SnAl$_2$ (Pnnm) by r2SCAN -> electronic density of states near the Fermi level (within about 0.2 eV) 0.437 states/eV per atom
GeSb$_2$S$_4$ (R$\bar{3}$m), constrained to the GeSb$_2$Se$_4$ lattice by rVV10 (remark: doubtful) -> electronic density of states near the Fermi level (within about 0.2 eV) 0.650 states/eV per atom
CoFe$_7$N$_2$ (P4/mmm) by vdW-DF-cx -> electronic density of states near the Fermi level (within about 0.2 eV) 1.121 states/eV per atom, spin polarisation of the electronic states near the Fermi level -45.93 %, largest atomic spin magnetic moment 2.924 Bohr magnetons
Nb$_2$F (Fmmm) by RPBE -> electronic density of states near the Fermi level (within about 0.2 eV) 0.558 states/eV per atom, average v$_F$ 5.266 10⁵ m/s
SbNbSe$_4$ (P$\bar{6}$m2) by LDA -> electronic density of states near the Fermi level (within about 0.2 eV) 0.740 states/eV per atom
Be$_2$RuPt (P4/mmm), under an applied pressure of 8 GPa by PBE -> electronic density of states near the Fermi level (within about 0.2 eV) 0.566 states/eV per atom, average v$_F$ 5.146 10⁵ m/s
AgIn (C2/m), -3.6% isotropic strain within the (001) plane by SCAN -> electronic density of states near the Fermi level (within about 0.2 eV) 0.282 states/eV per atom, average v$_F$ 12.71 10⁵ m/s
MgLa6In (P4/mmm) by PBE -> electronic density of states near the Fermi level (within about 0.2 eV) 1.273 states/eV per atom
Co$_2$CuPtAl$_4$ (P1) by LAK -> electronic density of states near the Fermi level (within about 0.2 eV) 0.625 states/eV per atom
tetracobalt nitride (Co$_4$N) (P$\bar{4}$3m) by PBEsol -> electronic density of states near the Fermi level (within about 0.2 eV) 1.193 states/eV per atom, spin polarisation of the electronic states near the Fermi level -31.65 %, largest atomic spin magnetic moment 1.063 Bohr magnetons; vs lab value: Co4N (Pm-3m): ordered moment 1.43 μB (film, for Co, 300 K, XMCD)
InSbPAs (Pmm2), +1.5% biaxial strain in the (010) plane, other dimensions held by PBE (remark: doubtful: the k-mesh, or the interpolation on it, may be too coarse) -> electronic density of states near the Fermi level (within about 0.2 eV) 0.260 states/eV per atom, average v$_F$ 5.593 10⁵ m/s
CuIn$_4$ (I4/mmm), uniaxial strain ε = -3% along [100] by r2SCAN -> electronic density of states near the Fermi level (within about 0.2 eV) 0.406 states/eV per atom
MnCoSb$_2$As$_2$ (Pm), under an applied pressure of 16 GPa by PBE -> electronic density of states near the Fermi level (within about 0.2 eV) 0.523 states/eV per atom, spin polarisation of the electronic states near the Fermi level -58.38 %, largest atomic spin magnetic moment 0.716 Bohr magnetons
Li2PtGa (F-43m) by PBE -> electronic density of states near the Fermi level (within about 0.2 eV) 0.334 states/eV per atom, average v$_F$ 8.721 10⁵ m/s
Si2CGe (P3m1) by PBE -> electronic density of states near the Fermi level (within about 0.2 eV) 0.188 states/eV per atom
Li$_2$AuAgSn$_2$ (P$\bar{6}$m2), -1% isotropic strain within the (0001) plane by rSCAN -> electronic density of states near the Fermi level (within about 0.2 eV) 0.248 states/eV per atom
PtSn4-type IrSn$_4$, -0.75% isotropic strain within the (001) plane by revPBE (remark: doubtful) -> electronic density of states near the Fermi level (within about 0.2 eV) 0.415 states/eV per atom
CoPdSbAs (Pmm2), +2.4% biaxial strain in the (001) plane, other dimensions held by WC (remark: doubtful: the k-mesh, or the interpolation on it, may be too coarse) -> electronic density of states near the Fermi level (within about 0.2 eV) 0.661 states/eV per atom
Ti$_2$CSi (Pmmn) by LAK -> electronic density of states near the Fermi level (within about 0.2 eV) 0.331 states/eV per atom
VAu$_4$ (I4/m), (110) biaxial strain, ε$_∥$ = +2.4%, ε$_⊥$ = 0 by PBE -> electronic density of states near the Fermi level (within about 0.2 eV) 0.973 states/eV per atom, spin polarisation of the electronic states near the Fermi level 63.80 %, largest atomic spin magnetic moment 2.032 Bohr magnetons, mean in-plane stress σ$_∥$ (positive = tensile) 6.082 GPa; vs lab value: unstrained VAu4 (I4/m): ordered moment 1 μB (for V, pulsed-field magnetization)
CdGeNBi (P3m1) by RPBE -> electronic density of states near the Fermi level (within about 0.2 eV) 0.151 states/eV per atom, average v$_F$ 3.195 10⁵ m/s
shandite-type Ni$_3$Sn$_2$S$_2$, -0.5% isotropic strain within the (10$\bar{1}$0) plane by rev-vdW-DF2 -> electronic density of states near the Fermi level (within about 0.2 eV) 0.490 states/eV per atom
PrHg$_2$ (P6/mmm) by LDA (remark: not the ground state; doubtful) -> electronic density of states near the Fermi level (within about 0.2 eV) 4.184 states/eV per atom, average v$_F$ 0.767 10⁵ m/s, spin polarisation of the electronic states near the Fermi level 87.78 %
Ga$_4$NAs$_3$ (Cmmm) by LDA -> electronic density of states near the Fermi level (within about 0.2 eV) 0.393 states/eV per atom
MgCuBi (F-43m), on the lattice of MgCuSn by PBE -> electronic density of states near the Fermi level (within about 0.2 eV) 0.167 states/eV per atom, average v$_F$ 8.099 10⁵ m/s
CuMnP (P4/nmm), uniaxial strain ε = -1.2% along [100] by WC -> electronic density of states near the Fermi level (within about 0.2 eV) 0.277 states/eV per atom, largest atomic spin magnetic moment 2.985 Bohr magnetons
SnNbTe$_4$ (P$\bar{6}$m2), under an applied pressure of 4 GPa by rev-vdW-DF2 -> electronic density of states near the Fermi level (within about 0.2 eV) 0.891 states/eV per atom
FeTe2 (P63/mmc) by r2SCAN -> electronic density of states near the Fermi level (within about 0.2 eV) 0.413 states/eV per atom, spin polarisation of the electronic states near the Fermi level 27.64 %, largest atomic spin magnetic moment 2.481 Bohr magnetons
PbSiSe3 (R3m), +0.8% biaxial strain in the (0001) plane by LDA -> electronic density of states near the Fermi level (within about 0.2 eV) 0.273 states/eV per atom
WMoGe$_2$Si$_2$ (Cm), +2.4% isotropic strain within the (010) plane by PBEsol -> electronic density of states near the Fermi level (within about 0.2 eV) 0.218 states/eV per atom, strain energy E$_s$ 21.48 meV atom⁻¹, mean in-plane stress σ$_∥$ (positive = tensile) 9.542 GPa
AuSn2Sb2 (Aea2), -1% biaxial strain in the (001) plane by PBEsol (remark: doubtful) -> electronic density of states near the Fermi level (within about 0.2 eV) 0.488 states/eV per atom, strain energy E$_s$ 1.068 meV atom⁻¹
BaFe$_2$TiO$_6$ (P4/mmm), constrained to the BaFe$_2$ZrO$_6$ lattice by PBEsol (remark: doubtful) -> electronic density of states near the Fermi level (within about 0.2 eV) 0.632 states/eV per atom, spin polarisation of the electronic states near the Fermi level -72.81 %, largest atomic spin magnetic moment 2.427 Bohr magnetons